Grüneisen parameter at 300 K: theory against experiment

W (Im-3m)
- calculated, r2SCAN meta-GGA: 1.61
- calculated, DFT (PBE): 1.726
- calculated, DFT (PBEsol): 1.694
- lab: 1.62 (bcc)
- lab: 1.55 (at normal volume (V/V0 = 1))
- lab: 1.54 (293 K)

B1 PbSe
- calculated, DFT (PBEsol): 2.056
- calculated, DFT (PBE): 2.436
- calculated, DFT-LDA: 1.962
- lab: 1.65 (NaCl type)
- lab: 2 (powder, 298 K, thermodynamic)

hcp Mg
- calculated, DFT (PBEsol): 1.491
- calculated, DFT-LDA: 1.529
- calculated, DFT (PBE): 1.538
- lab: 1.51 (expansion)
- lab: 1.46 (293 K)

CoSb3 (Im-3)
- calculated, r2SCAN meta-GGA: 1.38
- lab: 1.3 (powder, 300 K, 3αBVm/CV from X-ray expansion)

zinc-blende InP (F-43m)
- calculated, DFT (PBE): 0.706
- calculated, DFT-LDA: 0.577
- calculated, DFT (PBEsol): 0.605
- lab: 0.6 (high-temperature value, thermal expansion)

rock-salt PbTe
- calculated, DFT (PBEsol): 2.062
- calculated, DFT (PBE): 2.592
- calculated, DFT-LDA: 1.909
- lab: 2.03 (rocksalt, X-ray diffraction)
- lab: 2 (approximate value)

Bi4Si3O12 (I-43d)
- calculated, r2SCAN meta-GGA: 0.57
- lab: 1.88 (298 K)

cubic BAs (F-43m)
- calculated, DFT-LDA: 0.798
- calculated, r2SCAN meta-GGA: 0.843
- calculated, DFT (PBE): 0.836
- lab: 0.84 (300 K, from expansion and specific heat)
- lab: 0.82 (295 K, from measured expansion)

strontiofluorite (SrF2)
- calculated, DFT (PBEsol): 1.683
- calculated, r2SCAN meta-GGA: 1.601
- calculated, PET-OMAD-S (machine-learned potential): 1.76
- lab: 1.65 (high-temperature value, thermal expansion)
- lab: 1.62 (298 K, from thermal expansion, thermal and elastic data)
- lab: 1.637 (fluorite, 295 K)

CrSi2 (P6422)
- calculated, PET-OMAD-S (machine-learned potential): 1.62
- calculated, DFT (PBEsol): 1.646
- lab: 2 (295 K, approximate)

BeAl2O4 (Pnma)
- calculated, r²SCAN, quasi-harmonic to first order: 1.29
- calculated, a learned potential, quasi-harmonic to first order, on a structure that the potential relaxed and DFT didn't: 1.23
- lab: 1.272 (olivine, 298 K, ultrasonic pulse)

β-Si3N4 (P63/m)
- calculated, r2SCAN meta-GGA: 0.4
- lab: 0.63 (β, high temperature)
- lab: 0.72 (β)